Computed values

Ag₂F₅H₂ in Immm, (100) facet, 7.1 Å film | DFT (LDA) | electron affinity: 7.04 eV
Ta2CN in Cmc21, (110) surface, 8.2 Å film | DFT (r2SCAN) | surface energy: 2.91 J/m2
Au₂ScY₂ in P4/mbm, neutral missing Sc atom, 30-atom cell | TASK | density of states within about 0.4 eV of the Fermi level: 0.901 states/eV per atom
NaCl-type NpS | PBEsol+SOC | net magnetic moment: 1.51 μB/atom
IrMo₄RuTaW in Pmm2 | PET-OMat-S (machine-learned potential) | formation energy: -0.08 eV/atom
GeMg₂O₄ in Pbam | DFT (PBEsol) (remark: without LO-TO splitting) | highest zone-center phonon frequency: 692 cm-1; vs measured: GeMg2O4 (Fd-3m): highest zone-centre phonon 777 cm⁻¹ (powder, Raman)
MgGa2Se2Te2 in C2 | DFT (LDA) | hole mass (harmonic mean over directions): 0.250 m_e
S in P2₁2₁2₁, neutral single vacancy (site 1 of 4), 32-atom cell, from the pure elements | r²SCAN+D3(BJ) | formation energy: 0.17 eV
ordered PbZr₀.₇₅Ti₀.₂₅O₃ in Cm | r²SCAN+rVV10 | formation energy: -2.73 eV/atom
LiRhSe₂ in P3̄m1, neutral Rh self-interstitial, 36-atom cell | DFT (PBEsol) | reflectance at 589 nm: 48.24 % | refractive index at 589 nm: 3.288 | extinction coefficient at 589 nm: 2.650 | refractive index at 193 nm: 1.763
Fe₂Se₂₇Zn₂₅ in I4̄m2, middle pair | hybrid DFT (HSE06) | calculated widest gap near the Fermi level: 2.384 eV | calculated gap between filled and empty levels: 2.384 eV | net spin moment of the cell: 8 μB | largest spin moment on one atom: 3.534 μB
C₂HfSi in Pmc2₁ | GW (G0W0 from r²SCAN) | calculated smallest direct gap: 0.957 eV
Ga₆In₂N₇Sb in Pm, substitutional O impurity at the N site (site 5 of 7), 1 in 14 | DFT (PBEsol) | density of states within about 0.4 eV of the Fermi level: 0.099 states/eV per atom
C₅Hf₄Nb in C2/m, neutral missing Hf atom (site 1 of 2), 30-atom cell, from the pure elements | hybrid DFT (HSE06) (remark: doubtful: it includes the strain energy of another functional's geometry) | formation energy: 10.48 eV
CaPdZnGa in R3m, (11-20) surface, 8.7 Å film | mBEEF | density of states within about 0.2 eV of the Fermi level: 0.634 states/eV per atom
Li, (0001)-oriented film, about 15 Å thick, with Ag for the outermost Li | LDA (VWN) | calculated band gap: 0.00 eV
AuCu₈Ni₂, (001)-oriented film, about 11 Å thick (on the ordered crystal's own axes), with Ag for the outermost Cu | DFT (r2SCAN) | work function: 4.24 eV
AlIrSc₂ in P4/mmm, (110) facet, 11.6 Å film | DFT (LDA) | work function: 4.18 eV
LuPb2SbO6 in C2/m, neutral Lu-on-Pb antisite, 30-atom cell, from the pure elements | SevenNet-l3i5 (machine-learned potential) | formation energy: -4.32 eV
ZrAuIn2 in P4/mmm | DFT (r2SCAN) | lattice constant a: 4.405 Å | lattice constant c: 4.246 Å | density: 10.44 g/cm³ | mean distance to the nearest neighbour: 3.059 Å | mean distance from Zr to its 12 nearest neighbours: 3.078 Å
CSi₃ in Cmcm, (001) facet, 10.0 Å film | rev-vdW-DF2 | work function: 4.84 eV
AgTa₂ in P1̄ | DFT (r2SCAN) | density of states within about 0.4 eV of the Fermi level: 0.769 states/eV per atom
CoIr₂Mn in P4/mmm, neutral N interstitial defect, 32-atom cell | DFT (PBEsol) | density of states within about 0.4 eV of the Fermi level: 1.073 states/eV per atom | spin polarisation near the Fermi level: 35.18 % | net spin moment of the cell: 16.56 μB | largest spin moment on one atom: 2.427 μB
ordered Sn₀.₅Si₂.₅C in P4̄2m | hybrid DFT (HSE06) | density of states within about 0.4 eV of the Fermi level: 0.295 states/eV per atom
Ge₃Se₄TeY₈ in R3̄m, neutral B interstitial defect, 32-atom cell | DFT (PBEsol) | density of states within about 0.4 eV of the Fermi level: 0.306 states/eV per atom
D019 Ir₃W, substitutional Al impurity at the W site, 1 in 6 | vdW-DF | density of states within about 0.4 eV of the Fermi level: 0.476 states/eV per atom
CdCsLiSe₂ in I4̄m2 | DFT (PBEsol) | lattice constant a: 4.349 Å | lattice constant c: 14.57 Å | density: 4.943 g/cm³ | mean distance to the nearest neighbour: 2.872 Å | mean distance from Cd to its 4 nearest neighbours: 2.656 Å
Cr₃Mo₄ in I4/mmm, (100) facet, 6.0 Å film | DFT (PBEsol) | work function: 4.11 eV
Cr₃GaMg₂S₈ in R3̄m | DFT (LDA) (remark: not the ground state) | calculated widest gap near the Fermi level: 0.210 eV | calculated gap between filled and empty levels: 0.210 eV
Pd2Ge in P31m | DFT (r2SCAN) | lattice constant a: 6.697 Å | lattice constant c: 3.483 Å
ScSnZn in Pnma, (010) facet, 8.6 Å film | HSEsol | calculated band gap: 0.00 eV
InPS₂Se₂ in P1, substitutional Cl impurity at the S site (site 1 of 2), 1 in 12 | DFT (r2SCAN) | calculated gap between filled and empty levels: 0.860 eV